Computed values

orthorhombic ordered In₁.₅Ga₀.₅NAs (No. 25) by DFT-PBEsol -> density ρ 6.186 g cm⁻³, avg. NN distance r_NN 2.250 Å, a 3.694 Å, lattice parameter b 3.878 Å, lattice parameter c 11.10 Å, mean distance d_avg of the 4 nearest atoms from the N site 2.186 Å
tetragonal K₅SrCaP₃ (No. 119) by PBE0@PBE -> computed E_g^dir 1.681 eV
monoclinic WO₃ (No. 14) by revTPSS -> reciprocal of the direction-averaged inverse hole effective mass 2.085 m₀
monoclinic ordered AlP₀.₃₇₅As₀.₆₂₅ (No. 6), uniaxial [001] strain of -3.6% by HSE06@PBE -> computed E_g^dir 1.849 eV
orthorhombic perovskite BaTiO₃, 6 GPa by SevenNet-l3i5+D3(BJ) (machine-learned potential) -> volume per atom 12.5 A^3/atom [experiment: BaTiO3 (Amm2) at ambient pressure: volume = 12.85 Å³/atom (diffraction)]
cubic SrTiO₃ (No. 221) by DFT-PBE -> volume per atom 12.2 A^3/atom [experiment: volume = 11.91 Å³/atom (diffraction)]
tetragonal RhCu₂ (No. 139) by DFT-PBEsol (remark: doubtful) -> net spin moment 0.00 μB per atom
hexagonal SnWS₄ (No. 187) by r²SCAN+rVV10 (remark: doubtful: the gap is so narrow that the bands may be crossed or inverted) -> computed E_gap 0.14 eV